DFT results

We ran PET-OMat-S (machine-learned potential) on orthorhombic Ca₃GeS₄ (Pmm2) and found that its lowest optical phonon frequency at Γ (imaginary shown as negative) is 66.60 cm⁻¹.

We ran HSE06 hybrid DFT on tetragonal AlGe₂Sb (I4̄2d) and found that its lowest optical phonon frequency at Γ (imaginary shown as negative) is 68.17 cm⁻¹.

Measurements on GeO2 (P42/mnm) find an electronic permittivity of 4.4 (along c) and a refractive index of 2.016 (crystalline, 6-coordinated Ge, at 589 nm, mean over crystal directions if anisotropic). Measurements on GeO2 (hexagonal, P3121) find a size of the birefringence of 0.04. When rutile germanium dioxide is calculated with SOGGA11, the lowest optical phonon frequency at Γ (imaginary shown as negative) is 160.7 cm⁻¹, the mean clamped-ion dielectric constant is 4.120, the static refractive index n(0) averaged over directions is 2.030 and the optical anisotropy Δn (n_e − n_o) is 0.068.

We ran DFT (PBEsol) on orthorhombic ZrTa₂C (Cmmm) ((001) biaxial strain, ε = +2%) and found that its lowest optical phonon frequency at Γ (imaginary shown as negative) is 112.7 cm⁻¹.

We ran r2SCAN meta-GGA on cubic HfAuCu₄ (F4̄3m) ((001) biaxial strain, ε = +1%) and found that its lowest optical phonon frequency at Γ (imaginary shown as negative) is 96.91 cm⁻¹.

We ran HSE06 hybrid DFT on rhombohedral ordered ZnS₀.₈Te₀.₂ (R3m) (P = 1.5 GPa) and found that its lowest optical phonon frequency at Γ (imaginary shown as negative) is 37.38 cm⁻¹.

We ran r2SCAN meta-GGA on hexagonal MoAlB₄ (P6/mmm) (uniaxially strained by -0.8% along [11̄00]) and found that its lowest optical phonon frequency at Γ (imaginary shown as negative) is 141.6 cm⁻¹.

When trigonal Mg₂BeZn₃Te₆ (P3m1) is calculated with r2SCAN meta-GGA, the lowest optical phonon frequency at Γ (imaginary shown as negative) is 24.28 cm⁻¹ and the lattice thermal conductivity perpendicular to the c axis at 300 K is 10.39 W/(m K).